Calculated properties

tetragonal Hf₂ZrVN₄ (space group P4mm) by v2-sregTM (remark: not the ground state; doubtful) => highest spin moment of any atom 1.719 μ_B
SrPdIn (space group P-6m2) by SevenNet-l3i5 (machine-learned potential) (remark: doubtful: it relaxed to a cell whose proportions differ from the given one's by over 8%) => C44 17.58 GPa, Poisson's ratio from the Hill-averaged bulk and shear moduli 0.349
triclinic ordered In₂STe₁.₅Se₀.₅ (space group P1), (010) in-plane biaxial strain of -2% by DFT (r2SCAN) => atomic volume 32.1 Å³/atom
rhombohedral ZnCN₂ (space group R3̄m) by hybrid DFT (HSE06) => computed band gap 3.37 eV; vs measured: ZnCN2 (I-42d): band gap 4.32 eV (indirect gap)
tetragonal MnSb₂ (space group I4/mcm) by rev-vdW-DF2 => magnetization M 0.92 μ_B/atom
InSbS4 (space group I-4) by DFT (r2SCAN) => atomic volume 28.8 Å³/atom
orthorhombic HfZr₂AlC₄ (space group Pmmm) by PET-OMAD-S (machine-learned potential) (remark: without LO-TO splitting) => top zone-centre optical mode 688 cm⁻¹
orthorhombic BaMgGe (space group Pnma) by DFT (r2SCAN) => computed band gap 0.27 eV
BaAgN2 (space group P4/mmm) by DFT (r2SCAN) => atomic volume 17.5 Å³/atom
KLiCu2Br4 (space group I222), +1% uniaxial strain along [010] by HISS => min. optical phonon freq. at Γ (imag. as negative) 30.65 cm⁻¹
α-Zn₂V₂O₇ (space group C2/c), [001] axis strained uniaxially by -1.5% by MS-PBEl => σ (uniaxial, tension positive) -1.429 GPa
Mg2LaZn4 (space group I4/mmm) by DFT (r2SCAN) => atomic volume 19.3 Å³/atom
trigonal RbTlHfF₆ (space group P312) by vdW-DF3-opt2 => me* 1.26 m0
monoclinic Ga₄AlAs₃N₂ (space group C2) by DFT (r2SCAN) => average distance from N to its 4 nearest neighbors 2.001 angstrom, average distance from As to its 4 nearest neighbors 2.426 angstrom
AlW2Mo5 (space group I4/mmm) by optB88-vdW => mean density of states in a window of roughly ±0.2 eV centred on EF 0.713 states/eV per atom
BaSnF6 (space group Fm-3m), +0.8% biaxial strain in the (001) plane by PET-MAD-S 1.6 (machine-learned potential) => atomic volume 24.3 Å³/atom